How well do first-principles methods describe Tl2AgI3 (R-3)?

Longitudinal speed of sound
- calculated, r²SCAN+rVV10: 2.18 km/s
- expt.: 2.169 km/s (polycrystal, 96% dense, 300 K, pulse-echo)

Volume
- calculated, DFT-PBE: 37.45 Å³/atom
- calculated, r²SCAN+rVV10: 34.35 Å³/atom
- calculated, HSEsol: 33.83 Å³/atom
- expt.: 34.87 Å³/atom (diffraction)

Lattice constant c
- calculated, DFT-r2SCAN: 19.96 Å
- expt.: 19.935 Å (diffraction)

Transverse speed of sound
- calculated, r²SCAN+rVV10: 1.12 km/s
- expt.: 1.138 km/s (polycrystal, 96% dense, 300 K, pulse-echo)

Lattice constant a
- calculated, DFT-r2SCAN: 10.62 Å
- expt.: 10.443 Å (diffraction)